Computed values

C1b MnPtSb; PBEsol (remark: without LO-TO splitting); highest phonon wavenumber at q = 0 (without LO–TO splitting): 181 cm-1
AlGa₅N₆ (Cm, no. 8); PET-OMAD-S (machine-learned potential) (remark: without LO-TO splitting); highest phonon wavenumber at q = 0 (without LO–TO splitting): 713 cm-1
TiO₂ (Pnma, no. 62), strained +1.5% in shear between [100] and [001]; PET-OMat-S (machine-learned potential) (remark: without LO-TO splitting); highest phonon wavenumber at q = 0 (without LO–TO splitting): 977 cm-1; vs lab value: unstrained TiO2 (rutile, P42/mnm): highest zone-centre phonon = 826 cm⁻¹ (B2g, highest Raman-active mode)
FeCO₃ (R-3c, no. 167), at 5 GPa; MACE-MPA-0 (machine-learned potential) (remark: without LO-TO splitting); highest phonon wavenumber at q = 0 (without LO–TO splitting): 1320 cm-1
ordered Hf₀.₅Ti₀.₅O₂ (P2₁/c, no. 14), uniaxial strain ∥ [100]: +2%; PBEsol (remark: without LO-TO splitting); highest phonon wavenumber at q = 0 (without LO–TO splitting): 787 cm-1
CaGa₂As₂ (R-3m, no. 166), uniaxial strain ∥ [11-20]: -1%; PET-OMAD-S (machine-learned potential) (remark: without LO-TO splitting); highest phonon wavenumber at q = 0 (without LO–TO splitting): 272 cm-1
Ge₂Si (Imm2, no. 44), at 8 GPa; Tersoff (force field) (remark: without LO-TO splitting); highest phonon wavenumber at q = 0 (without LO–TO splitting): 492 cm-1
diamond-cubic Ge (Fd-3m, no. 227); MACE-MPA-0 (machine-learned potential) (remark: without LO-TO splitting); highest phonon wavenumber at q = 0 (without LO–TO splitting): 274 cm-1; vs lab value: highest zone-centre phonon = 301 cm⁻¹ (diamond type, Raman scattering)
ZrS2 (P42/nmc); PBE (remark: without LO-TO splitting); highest phonon wavenumber at q = 0 (without LO–TO splitting): 361 cm-1; vs lab value: ZrS2 (1T trigonal (phase I), P-3m1): highest zone-centre phonon = 332.7 cm⁻¹ (powder, Raman scattering)
NaYSe2 (R-3m); MACE-MPA-0 (machine-learned potential) (remark: without LO-TO splitting); highest phonon wavenumber at q = 0 (without LO–TO splitting): 213 cm-1
ordered GaTe₀.₅Se₀.₅ (P6₃mc, no. 186), under biaxial strain of +3% in the (0001) plane; PET-MAD-S 1.6+D3(BJ) (machine-learned potential) (remark: without LO-TO splitting); highest phonon wavenumber at q = 0 (without LO–TO splitting): 288 cm-1
ZrVSiN (R3m, no. 160); LDA (remark: without LO-TO splitting); highest phonon wavenumber at q = 0 (without LO–TO splitting): 591 cm-1